Calculated properties

At the DFT-r2SCAN level, As2 Ga3 P2 Sb1 in P3m1, trigonal (at 4 GPa) (remark: without LO-TO splitting) shows a maximum zone-center phonon frequency (no LO-TO splitting) of 379 cm⁻¹. At the DFT-PBEsol level, SrS2 in Immm (on the lattice of BaS2) (remark: without LO-TO splitting) shows a maximum zone-center phonon frequency (no LO-TO splitting) of 450 cm⁻¹. As measured, SrS2 (C2/c) has a highest zone-centre phonon of 474 cm⁻¹ (nanostructure, Raman). At the DFT-PBEsol level, Mg3 O5 Zn2 in C2/m, monoclinic (remark: without LO-TO splitting) shows a maximum zone-center phonon frequency (no LO-TO splitting) of 548 cm⁻¹. At the DFT-r2SCAN level, Ag2 Ga1 S4 Sc1 in I-4, tetragonal (remark: without LO-TO splitting) shows a maximum zone-center phonon frequency (no LO-TO splitting) of 361 cm⁻¹. According to PET-OMAD-S (machine-learned potential), Al1 As1 Ga4 P4 in I-4m2, tetragonal (remark: without LO-TO splitting) has a maximum zone-center phonon frequency (no LO-TO splitting) of 443 cm⁻¹. According to DFT-r2SCAN, Cu1 Li5 O4 in C2/m, monoclinic (-0.5% biaxial strain in the (100) plane) (remark: without LO-TO splitting) has a maximum zone-center phonon frequency (no LO-TO splitting) of 656 cm⁻¹. At the DFT-HSE06 level, N2 Si1 Zn1 in I-42d, tetragonal (+2% biaxial strain in the (110) plane) (remark: without LO-TO splitting) shows a maximum zone-center phonon frequency (no LO-TO splitting) of 877 cm⁻¹. At the HSEsol level, As1 Ba1 Mn1 in P4/nmm, tetragonal (remark: doubtful: it relaxed to a cell whose proportions differ from the given one's by over 8%; without LO-TO splitting) shows a maximum zone-center phonon frequency (no LO-TO splitting) of 213 cm⁻¹. At the DFT-HSE06 level, Cu1 Ge2 La2 Pd1 in P-6m2, hexagonal (at 6 GPa) (remark: without LO-TO splitting) shows a maximum zone-center phonon frequency (no LO-TO splitting) of 239 cm⁻¹. According to PET-OMat-S (machine-learned potential), Al1 Fe1 Ni1 Ta1 in F-43m, cubic (on the lattice of TaFeIrAl) (remark: without LO-TO splitting) has a maximum zone-center phonon frequency (no LO-TO splitting) of 262 cm⁻¹. At the PET-OMat-S (machine-learned potential) level, SrZn2GeSi in I4mm (remark: without LO-TO splitting) shows a maximum zone-center phonon frequency (no LO-TO splitting) of 311 cm⁻¹. According to PET-MAD-S 1.6 (machine-learned potential), high-temperature Ru2Ge3 (at 6 GPa) (remark: without LO-TO splitting) has a maximum zone-center phonon frequency (no LO-TO splitting) of 332 cm⁻¹. According to PET-OMat-S (machine-learned potential), Hf2 In1 Mo1 in P4/mmm, tetragonal (at 4 GPa) (remark: without LO-TO splitting) has a maximum zone-center phonon frequency (no LO-TO splitting) of 195 cm⁻¹. According to DFT-r2SCAN, Al3 As2 In1 Sb2 in Cm, monoclinic (+1.6% biaxial strain in the (010) plane) (remark: without LO-TO splitting) has a maximum zone-center phonon frequency (no LO-TO splitting) of 341 cm⁻¹. At the PET-OMAD-S (machine-learned potential) level, Br1 Cu1 O2 Sr2 in R-3m, rhombohedral (remark: without LO-TO splitting) shows a maximum zone-center phonon frequency (no LO-TO splitting) of 644 cm⁻¹. At the DFT-PBEsol level, Cr3 V2 in I4/mmm, tetragonal (remark: without LO-TO splitting) shows a maximum zone-center phonon frequency (no LO-TO splitting) of 338 cm⁻¹. At the DFT (LDA) level, Pb1 Se1 Sn1 Te1 in P63mc, hexagonal (remark: without LO-TO splitting) shows a maximum zone-center phonon frequency (no LO-TO splitting) of 188 cm⁻¹. At the DFT-PBEsol level, Cd1 N2 Si1 in I-42d, tetragonal (+1.2% biaxial strain in the (001) plane) (remark: without LO-TO splitting) shows a maximum zone-center phonon frequency (no LO-TO splitting) of 890 cm⁻¹. At the DFT-PBEsol level, TaMoGe2Si2 in Amm2 (remark: without LO-TO splitting) shows a maximum zone-center phonon frequency (no LO-TO splitting) of 349 cm⁻¹. According to SevenNet-0 (machine-learned potential), Ba3 Cu2 O5 S2 Sc2 in I4/mmm, tetragonal (remark: without LO-TO splitting) has a maximum zone-center phonon frequency (no LO-TO splitting) of 647 cm⁻¹. According to r²SCAN+D3(BJ), 1T-TiTe2 in P-3m1, trigonal (on the lattice of TaTe2) (remark: without LO-TO splitting) has a maximum zone-center phonon frequency (no LO-TO splitting) of 278 cm⁻¹. At the DFT-PBEsol level, Mg1 O3 Sb1 in R-3, rhombohedral (remark: without LO-TO splitting) shows a maximum zone-center phonon frequency (no LO-TO splitting) of 636 cm⁻¹. According to DFT-r2SCAN, Ba1 Cu1 In1 in P-6m2, hexagonal (remark: without LO-TO splitting) has a maximum zone-center phonon frequency (no LO-TO splitting) of 138 cm⁻¹. At the DFT-HSE06 level, Ag2 Ca1 In1 in Fm-3m, cubic (at 4.5 GPa) (remark: without LO-TO splitting) shows a maximum zone-center phonon frequency (no LO-TO splitting) of 217 cm⁻¹.